Simulation summary

Tl$_{2}$SnI$_{4}$ [Pbam] by r2SCAN+rVV10 → V/N 42 A^3/atom
LiTl$_{2}$ [I4/mmm] by r2SCAN → V/N 24 A^3/atom
InTeI [P2$_{1}$/c] by rev-vdW-DF2 → V/N 39 A^3/atom; vs experiment: volume = 38.96 Å³/atom (diffraction)
TlNdS2 [R-3m] by r2SCAN+rVV10 → V/N 28 A^3/atom
KBa4Zn2Al3Bi [P3m1] by r2SCAN → V/N 32 A^3/atom
AgSbS$_{2}$ [Fd$\bar{3}$m] by r2SCAN+rVV10 → V/N 21 A^3/atom; vs experiment: AgSbS2 (C2/c): volume = 23.17 Å³/atom (diffraction)
hexagonal ZrP [P63/mmc] by r2SCAN → V/N 19 A^3/atom; vs experiment: ZrP (Fm-3m): volume = 18.30 Å³/atom (diffraction)
WH$_{2}$ [P6$_{3}$mc] by r2SCAN → V/N 7 A^3/atom